Simulation summary

We ran rVV10 on C6H6Se4 (space group #4) (at 0.5 GPa) and found that its electron effective mass is 2.42 m_e.
When Hf4ZrSnN8 (space group #38) (+2.4% uniaxial strain along [010]) is calculated with r²SCAN, the energy relative to the unstrained structure is 11.20 meV atom⁻¹ and the tension-positive uniaxial stress is 12.43 GPa.
We ran MACE-MPA-0 (machine-learned potential) on Zr6RuC (space group #2) (remark: without LO-TO splitting) and found that its maximum zone-center phonon frequency (no LO-TO splitting) is 507 cm-1.
When K2MnS2 (space group Ibam) (-1.5% uniaxial strain along [100]) is calculated with LAK, the highest spin moment of any atom is 4.365 Bohr magnetons. In the lab, unstrained K2MnS2 (orthorhombic K2MnS2 type, Ibam) shows an ordered moment of 2.279 μB (single crystal, for Mn, 4 K, single-crystal neutron diffraction).
When ordered Hf0.25Zr0.25Ti0.5O2 (space group #111) is calculated with mBJ, the optical absorption threshold at 10 per micron is 3.759 eV, the R at 589 nm is 17.50 %, the RI at 589 nm is 2.438, the optical constant k at λ = 589 nm is 0.000, the RI at 193 nm is 2.398 and the optical constant k at λ = 193 nm is 1.284.
We ran rVV10 on C4H11NO2Se (space group Pmn21) (on the lattice of C4H11NO2S) and found that its electron effective mass is 1.02 m_e.
When Pd3AuZn (space group #15) is calculated with LDA, the density of states N(E) averaged over approximately E_F ± 0.2 eV is 0.439 states/eV per atom.
We ran r²SCAN on PbSe (space group #136) (on the lattice of HgSe) and found that its mean nearest-neighbour distance is 2.634 angstrom and its avg. NN distance at the Pb site (4 neighbors) is 2.711 angstrom.
When ScFeCo (space group #74) is calculated with GAM (remark: doubtful: it includes the strain energy of another functional's geometry), the heat of formation is -0.1 eV atom⁻¹.
When RbSc5Te8 (space group C2/m) (-2% uniaxial strain along [100]) is calculated with MACE-MPA-0+D3(BJ) (machine-learned potential), the energy relative to the unstrained structure is 1.832 meV atom⁻¹ and the tension-positive uniaxial stress is -0.984 GPa.
When C8H12 (space group #15) (at 4 GPa) is calculated with r2SCAN+D3(BJ), the length of lattice vector a is 13.64 angstrom, the b is 5.534 angstrom, the lattice parameter c is 8.030 angstrom, the density is 1.363 g/cm³, the mean nearest-neighbour distance is 1.121 angstrom and the minimum first-shell distance around C is 1.077 angstrom. In the lab, C8H12 (C2/c) shows b = 6.072 Å (103 K, diffraction, on the paper's own axes).
We ran rev-vdW-DF2 on ordered GeSe0.5Te0.5 (space group #31) and found that its V/N is 26 Å^3/atom.
When MgNbNi2 (space group #225) is calculated with HSE06, the C44 is 62.60 GPa, the Poisson's ratio from the Hill-averaged bulk and shear moduli is 0.353, the polycrystalline longitudinal elastic wave velocity v_l is 5.666 km/s, the transverse acoustic velocity v_T in polycrystalline form is 2.697 km/s and the Debye temperature derived from elastic moduli is 376.5 K.
We ran HSE12 on Au4CuGa (space group #65) (remark: doubtful: it relaxed to a cell whose proportions differ from the given one's by over 8%) and found that its density of states N(E) averaged over approximately E_F ± 0.2 eV is 0.221 states/eV per atom.
When MgCd5ZnTe7 (space group R3m) (-2% uniaxial strain along [11-20]) is calculated with PET-OMAD-S (machine-learned potential), the energy relative to the unstrained structure is 1.735 meV atom⁻¹ and the tension-positive uniaxial stress is -0.829 GPa.
When Sr2Fe2OSe2F2 (space group #139) (spins ferromagnetic) is calculated with PBEsol, the length of lattice vector a is 4.028 angstrom, the lattice parameter c is 18.43 angstrom, the density is 5.539 g/cm³ and the mean nearest-neighbour distance is 2.358 angstrom.